Calculated properties

InSb in I41/amd by SOGGA → density of states within about 0.2 eV of the Fermi level 0.503 states/eV per atom
tetragonal Li6S2Se in I4/mmm by optB88-vdW (remark: doubtful) → electron effective mass 0.40 m_e
trigonal rubidium potassium zinc arsenide RbKZn2As2 in P-3m1 by PBEsol → calculated smallest direct gap 0.330 eV
trigonal In3AlN3P in P3m1 by SCAN+rVV10 → volume 16.4 Å³/atom
monoclinic strontium zirconium titanium oxide Sr2ZrTiO6 in Pm by r2SCAN+rVV10 → calculated band gap 4.23 eV
rhombohedral Ge5SSe2Te2 in R3m by r2SCAN → calculated smallest direct gap 0.712 eV
orthorhombic Fe-In compound FeIn in Cmmm by HSE06 → magnetic moment 1.32 μB/atom
rhombohedral AlBAs2 in R3m, under an applied pressure of 20 GPa by PBEsol → lowest optical phonon at the zone centre (negative if imaginary) -32.56 cm⁻¹
CaLa2InN in P4/mmm, on the lattice of SrLa2InN by r2SCAN → calculated band gap 0.00 eV
orthorhombic B4PAs2Sb in Pmm2, biaxially strained by +1% in the (100) plane by SCAN+rVV10 → energy relative to the unstrained cell 2.905 meV/atom, mean in-plane stress, positive in tension 3.477 GPa
orthorhombic dititanium nitride in Cmcm by PBEsol+DMFT → largest lasting moment of a d shell in the paramagnet 0.093 μB, largest instantaneous moment of a d shell 1.566 μB, mass enhancement of the quasiparticles 1.187
orthorhombic barium trisulfide in Aea2 by PBEsol → lowest optical phonon at the zone centre (negative if imaginary) 45.72 cm⁻¹
trigonal ZrSi4C5 in P3m1 by SevenNet-0 (machine-learned potential) → shear modulus (Hill average) 73.39 GPa, Young's modulus (Hill average) 196.2 GPa, elastic constant C11 344.5 GPa, elastic constant C12 135.3 GPa, elastic constant C13 113.1 GPa, elastic constant C33 394.6 GPa
stannite copper zinc germanium selenide by HSE06 → calculated smallest direct gap 0.873 eV [lab value: Cu2ZnGeSe4 (I-4): band gap 1.38 eV (powder, diffuse reflectance)]
tetragonal Hf-Pt-Ag compound HfPtAg2 in I4/mmm by optB86b-vdW → volume 17.2 Å³/atom
ScZrSnN in P-3m1 by r2SCAN+SOC → calculated band gap 0.00 eV
orthorhombic Ti-Ru-Ir-Pt compound TiRuIrPt in Pmmm by BEEF-vdW → density of states within about 0.2 eV of the Fermi level 0.832 states/eV per atom, mean Fermi velocity 4.196 10⁵ m/s
tetragonal hafnium germanide Hf2Ge in I4/mcm, biaxially strained by -3% in the (001) plane by PET-OMat-S (machine-learned potential) (remark: without LO-TO splitting) → highest zone-center phonon 249 cm-1
rhombohedral Al5P3NSb in R3m by LDA (remark: doubtful: it includes the strain energy of another functional's geometry) → formation energy -0.48 eV/atom
TaAu5 in C2/m, +3% biaxial strain in the (001) plane by HSE06 → density of states within about 0.2 eV of the Fermi level 0.348 states/eV per atom, energy relative to the unstrained cell 18.63 meV/atom, mean in-plane stress, positive in tension 5.532 GPa
trigonal Sn3Se4Te2 in P3m1, under an applied pressure of 2 GPa by r2SCAN+D3(BJ) (remark: without LO-TO splitting) → highest zone-center phonon 246 cm-1
orthorhombic hafnium scandium nickel silicide HfScNi4Si4 in Cmmm by LDA → density of states within about 0.4 eV of the Fermi level 0.591 states/eV per atom, energy of mixing from ScNi2Si2 and HfNi2Si2 in the I4/mmm structure -1.186 meV/atom
cubic chromium germanide Cr3Ge in Pm-3n, biaxially strained by -1% in the (001) plane by HSE06 → lowest optical phonon at the zone centre (negative if imaginary) 159.7 cm⁻¹
tetragonal Au-Ni-Ga compound Au2NiGa in P4/mmm by HSE06 → elastic Debye temperature 208.1 K
orthorhombic HfZrGe2Sb2 in Imma by r2SCAN → calculated band gap 0.00 eV
tetragonal Ga4NP2As in P-4m2 by GFN1-xTB (tight binding) → volume 20.3 Å³/atom
Ti3Co2PtGe3 in R32 by PET-OMat-S (machine-learned potential) → volume 14.4 Å³/atom
cubic Ca-Pd-Pt compound Ca2PdPt in Fm-3m by HSE06 → volume 21.5 Å³/atom
InB3N4 in Cm by r2SCAN → volume 8.7 Å³/atom
LaPt2Al in R-3m by PET-OMAD-S (machine-learned potential) → elastic constant C44 11.96 GPa, Poisson's ratio (Hill average) 0.407, longitudinal speed of sound in a polycrystal 3.318 km/s, transverse speed of sound in a polycrystal 1.312 km/s, elastic Debye temperature 161.7 K
orthorhombic dicopper tin trisulfide in Imm2, biaxially strained by -2% in the (001) plane by r2SCAN → lowest optical phonon at the zone centre (negative if imaginary) 65.03 cm⁻¹
NbAl2 in P2/m by r2SCAN → density 4.932 g/cm³, mean distance to the nearest neighbour 2.711 Å, lattice constant a 5.013 Å, lattice constant b 2.850 Å, lattice constant c 6.938 Å, β of the conventional cell 93.97 °